Crystal	Space group	System	Method	Result	measured
Al2Ca	I4/mmm	-	PBEsol	K0 43 GPa	Al2Ca (Fd-3m): bulk modulus 47 GPa
AgAu2Zr5Hf	Fmm2	-	r2SCAN	average volume per atom 21.0 Å³/atom	-
AlAuNi2Sb2	R3m	-1.2% biaxial strain in the (0001) plane	PBEsol	unit-cell parameter a 4.111 Å; lattice constant c 21.36 Å; density ρ 9.323 g/cm3; avg. NN distance rNN 2.533 Å; minimum first-shell coordination distance d_min of Sb 2.485 Å; largest Sb–ligand distance in the first coordination shell 3.003 Å	-
MgGeZnO3	P3m1	on the lattice of MgCdZnO3	HSE06	theoretical minimum direct band gap 2.622 eV	-
GeGa2Te4	R-3m	on the lattice of GeSc2Te4	r²SCAN+rVV10	average DOS within approximately ±0.2 eV of the Fermi level 0.525 states/eV per atom	-
hexagonal AlPdY	P-62m	-	PBEsol	average DOS within approximately ±0.2 eV of the Fermi level 0.727 states/eV per atom	-
ZnCd2S2Se	Imm2	-2.4% biaxial strain in the (010) plane, other dimensions held	GLLB-SC	theoretical minimum direct band gap 1.991 eV	-
α-arsenic	-	-	r²SCAN+D3(BJ)	average volume per atom 21.6 Å³/atom	volume 21.52 Å³/atom (299 K, diffraction)